{"formula": "In3AsSb2", "sg": "I-4m2", "xc": "DFT (PBEsol)", "lattice constant a [Å]": 4.520, "lattice constant c [Å]": 19.07}
{"formula": "TiNbAlC", "sg": "P63mc", "experiment": "TiNbAlC (alloy, P63/mmc): bulk modulus = 183 GPa (synchrotron XRD in diamond anvil cell)", "xc": "DFT (PBE)", "bulk modulus [GPa]": 159}
{"formula": "Li2BrCl", "sg": "P4/mmm", "xc": "DFT (PBEsol)", "volume [Å³/atom]": 18.1}
{"formula": "GeSb2Se4", "sg": "R3m", "case": "V_Sb[0] (site 2 of 2), supercell of 28 atoms", "xc": "rev-vdW-DF2", "calculated widest gap near the Fermi level [eV]": 0.264, "calculated gap between filled and empty levels [eV]": 0.000}
{"formula": "ZrTaC2", "sg": "R-3m", "case": "B_C, 1 out of 14", "xc": "DFT (PBEsol)", "lattice constant a [Å]": 3.217, "lattice constant c [Å]": 15.86, "mean distance from the doped site to its 6 nearest neighbours [Å]": 2.305, "change in volume per atom [%]": 0.671}
{"formula": "ZrTiSi4", "sg": "Amm2", "case": "neutral Si vacancy (site 3 of 4), 30-atom cell, from the pure elements", "xc": "DFT (r2SCAN)", "formation energy [eV]": 1.48}
{"formula": "HfRhSi", "sg": "P-62m", "xc": "DFT-LDA", "remark": "doubtful: it includes the strain energy of another functional's geometry", "formation energy [eV/atom]": -1.07}
{"formula": "TiAs (11-20)", "sg": "P6_3/mmc", "case": "7.2 Å thin film", "xc": "DFT (PBE)", "work function [eV]": 4.37}
{"formula": "L21 CrCo2Si (110)", "case": "3.9 Å thin film", "xc": "DFT (PBEsol)", "work function [eV]": 4.69}
{"formula": "TiAlN2 (11-20)", "sg": "P3m1", "case": "9.5 Å thin film", "xc": "DFT-LDA", "density of states within about 0.2 eV of the Fermi level [states/eV per atom]": 0.427}
{"formula": "B20 CoSi (001)", "sg": "P2_13", "case": "11.0 Å thin film", "xc": "DFT (r2SCAN)", "mean distance to the nearest neighbour [Å]": 2.291, "distance between the film's outermost nuclei [Å]": 9.475, "shortest distance between two atoms [Å]": 2.269}
{"formula": "zinc-blende InAs", "case": "As_i[0], supercell of 32 atoms", "xc": "DFT (PBEsol)", "remark": "doubtful: the moment doesn't fit the electron count, so bands are partly filled on this k-mesh", "net spin moment of the cell [μB]": 0.853, "largest spin moment on one atom [μB]": 0.265}